How well do first-principles methods describe BaMn2Sb2 (I4/mmm)?

Lattice constant a. Calculations give 4.314 Å with vdW-DF-cx, 4.381 Å with GGA-PBE, 4.452 Å with r2SCANh, 4.296 Å with GGA-PBEsol, 4.331 Å with optB86b-vdW, 4.391 Å with MS2, 4.465 Å with PBE0, 4.424 Å with r²SCAN, 4.367 Å with rVV10, 4.432 Å with revPBE, 4.469 Å with HSE, 4.215 Å with LDA, 4.401 Å with r2SCAN+D4 and 4.411 Å with HSEsol. Experiment gives 4.397 Å (tetragonal ThCr2Si2-type, single crystal, 300 K, single-crystal XRD), 4.418 Å (powder, Guinier X-ray diffraction) and 4.39 Å (single crystal, 6 K, single-crystal neutron diffraction).

Debye temperature. Calculations give 174 K with vdW-DF2, 189 K with RPBE, 212 K with r2SCAN+rVV10, 205 K with vdW-DF3-opt2, 203 K with HSE, 198 K with GGA-PBE, 204 K with PBE0, 200 K with SCAN, 189 K with LAK, 191 K with BEEF-vdW, 209 K with LDA, 208 K with GGA-PBEsol, 206 K with r2SCAN0 and 203 K with r²SCAN. In the lab it is 202 K (tetragonal ThCr2Si2-type, calorimetric, heat capacity) and 207 K (tetragonal ThCr2Si2-type, calorimetric, PPMS calorimetry).

Band gap. Calculations give 0.54 eV with r²SCAN, 0.40 eV with r2SCAN+rVV10, corrected for spin-orbit coupling, 0.16 eV with GGA-PBE, 0.78 eV with HSE, 0.35 eV with BEEF-vdW, 1.69 eV with r2SCAN0, 0.18 eV with optB88-vdW, 0.00 eV with GGA-PBEsol, 0.57 eV with GW (G₀W₀@r2SCAN), 0.44 eV with PBE+U, 0.00 eV with LDA, 1.01 eV with r2SCANh, 0.14 eV with rVV10 and 1.45 eV with PBE0. Measurements give 0.41 eV (tetragonal ThCr2Si2-type, four-probe electrical resistivity).

Lattice constant c. Calculations give 14.29 Å with HSEsol, 14.62 Å with r2SCAN0, 13.46 Å with LDA, 14.12 Å with GGA-PBE, 14.49 Å with PBE0, 13.69 Å with GGA-PBEsol, 14.4 Å with r²SCAN, 14.47 Å with HSE, 14.8 Å with LAK, 13.99 Å with MS2, 14.5 Å with r2SCANh, 14.67 Å with PBE+U, 13.81 Å with vdW-DF-cx and 13.99 Å with rev-vdW-DF2. Experiment gives 14.33 Å (tetragonal ThCr2Si2-type, single crystal, 300 K, single-crystal XRD), 14.4 Å (powder, Guinier X-ray diffraction) and 14.28 Å (tetragonal ThCr2Si2-type, single crystal, 6 K, single-crystal neutron diffraction).